Computed values

| compound | space group | method | remark | result | lab value |
|---|---|---|---|---|---|
| C<sub>12</sub>H<sub>32</sub>N<sub>2</sub>O<sub>9</sub> | #5 | optB88-vdW | doubtful | orientationally averaged effective hole mass (harmonic average) 7.569 m_0 | - |
| Sn<sub>2</sub>Ta<sub>2</sub>O<sub>7</sub> | #12 | SevenNet-0 (machine-learned potential) | - | V/N 14.2 Å³/atom | Sn2Ta2O7 (Fd-3m): volume = 13.08 Å³/atom (diffraction) |
| MnB<sub>4</sub> (manganese tetraboride) | #71 | r2SCAN | - | net magnetization 0.13 μ_B/atom | - |
| Ti<sub>3</sub>WRu<sub>3</sub>Co | #99 | MS-B86bl | - | theoretical band-gap energy 0.00 eV | - |